Computed values

Calculations on Cd3TeSe2 in Cc, No. 9 with G0W0 with spin-orbit coupling yield a calculated band-gap energy of 1.5 eV.
With Meep, on r2SCAN, we obtain for ScZr3N4 in Pm-3m, No. 221 an extinction ratio of the wire-grid polarizer at 365 nm of 3.8 dB and an optical transmittance of the wire grid at a wavelength of 365 nm of 75 %.
With DFT-r2SCAN, we obtain for Zr6FeTe2 in P-62m, No. 189 a volume of 21 Å^3/atom.
Calculations on Ba3Sc4O9 in R-3, No. 148 with DFT-r2SCAN yield a ρ of 5.30 g cm⁻³ and an energy of cohesion of 6.51 eV per atom.
With r2SCAN's bands with HSE06's correction to the gap (with spin-orbit coupling), we obtain for Cu2Al2TeS3 in C2, No. 5 (temperature: 600, carriers: holes, doping: 19) a calculated E_g^SOC of 2.37 eV.
With perturbation theory (r2SCAN), we obtain for LiAgGa2S4 in I-4, No. 82 a high-frequency dielectric constant used as input to AMSET of 5.3.
Calculations on In2TeO6 in P321, No. 150 with DFT-r2SCAN yield a maximum electromechanical coupling coefficient k_t² of 0.1 %, a maximum longitudinal piezoelectric strain coefficient of 1.1 pC/N, a largest e_33 over all crystal orientations of 0.16 C/m2, a maximum effective transverse piezoelectric coefficient e31,f of 0.30 C/m2, a piezoelectric voltage coefficient g_33 along the direction of its maximum of 11.0 mV m/N and a maximum energy harvesting figure of merit e31,f²/ε of 0.9 GPa.
Calculations on BaTa2O6 in Pbam, No. 55 with DD-r2SCANH with spin-orbit coupling yield an E_g^dir − E_g (DD-r2SCANH) of 0.60 eV.
Calculations on Li4Ti5O12 in C2/c with r2SCAN+U yield a volume of 10 Å^3/atom.
Calculations on ZnCo3Fe8O16 in P1 with r2SCAN+U, with HSE06's ε∞ yield a static relative permittivity of 14.
Calculations on ZrPtGe in Pnma, No. 62 with HSEsol yield a magnetization M of 0.0 μB/atom.
Calculations on Y2Os3B5 (201) in C2, No. 5 with DFT-r2SCAN yield a γ_surf of 2.2 J/m^2.
With AMSET without the carriers' screening of phonons (r2SCAN's bands fitted to HSE06's, with spin-orbit coupling), we obtain for Ba2ZnSi2O7 in C2/c, No. 15 a POP share of the total electron scattering rate at 900 K (pure crystal) of 99 %, an AMSET n-type PF_best/PF_worst at 900 K and the optimal doping for the best axis of 1.2, a peak n-type thermoelectric power factor S²σ at 900 K along the most favorable axis, from AMSET of 1.8 μW/(cm K²), a σ (AMSET, n_e = 10¹⁹ cm⁻³, T = 900 K) of 8 S/cm and an electron mobility at n = 10¹⁹ cm⁻³ and 900 K (AMSET) of 5 cm2/V·s.
Calculations on Na2BaSi2O6 in P21 with DFT-HSE06 yield a calculated smallest valence-to-conduction band separation at the same k-point of 6.07 eV and a calculated E_g^SOC of 6.07 eV.
Calculations on bixbyite Dy2O3 with r2SCAN+rVV10 yield an incompressibility of 160 GPa. In experiments on it, the bulk modulus is 150.62 GPa (Mn2O3 type, polycrystal, 298 K, adiabatic, resonance).
With r2SCAN+rVV10, we obtain for Y2Ir2Sn in Immm, No. 71 a formation enthalpy of -0.9 eV per atom.
With r2SCAN's bands fitted to HSE06's (with spin-orbit coupling), we obtain for Mg2Te3O8 in C2/c, No. 15 an input bandgap (HSE06+SOC) of 4.90 eV.
With the Boltzmann equation for a metal (r2SCAN, scaled by Ziman's formula, with PBEsol's spin-orbit correction), we obtain for LuSn2 in Cmcm, No. 63 a r2SCAN Ziman electron-phonon resistivity at 77 K, SOC-corrected where applicable of 3.93 uOhm cm.
Calculations on Sr12Co10O27 in P1, No. 1 with r2SCAN+U yield a shear modulus of 46 GPa and a Young's modulus (Y) of 119 GPa.
Calculations on Zn3PBr2Cl in Pm with HSEsol (remark: without LO-TO splitting) yield a top zone-centre optical mode of 410 cm-1.
With DFT-r2SCAN, we obtain for Mg2CrGa3 in Amm2, No. 38 a magnetization M of 0.0 μB/atom.
With Boltzmann equation in r2SCAN+U, we obtain for In2V2O7 in C2/m, No. 12 a proportion of κ_lat carried by intermode tunnelling at 300 K calculated with r2SCAN+U of 11.48 % and an average frequency-normalised phonon broadening at 300 K at the r2SCAN+U level of 3.7 %.
Calculations on xenotime-type ScPO4 with DFT-HSE06 yield a calculated band-gap energy of 6.7 eV. In experiments on ScPO4 (I41/amd), the optical gap is 7.5 eV (powder, exciton peak in VUV luminescence excitation spectrum).
Calculations on Bi2Te2S in R-3m, No. 166 with AMSET without the carriers' screening of phonons (r2SCAN's bands fitted to HSE06's, with spin-orbit coupling) yield a Seebeck coefficient calculated with AMSET at 600 K and a hole concentration of 10¹⁹ cm⁻³ of 354 μV K⁻¹, a hole POP scattering rate at 600 K (undoped crystal) of 110.9 per ps, a polar optical phonon (POP) fraction of intrinsic hole scattering at 600 K of 75 % and an AMSET-predicted p-type electrical conductivity at a carrier density of 10¹⁹ cm⁻³ and T = 600 K of 86 S/cm.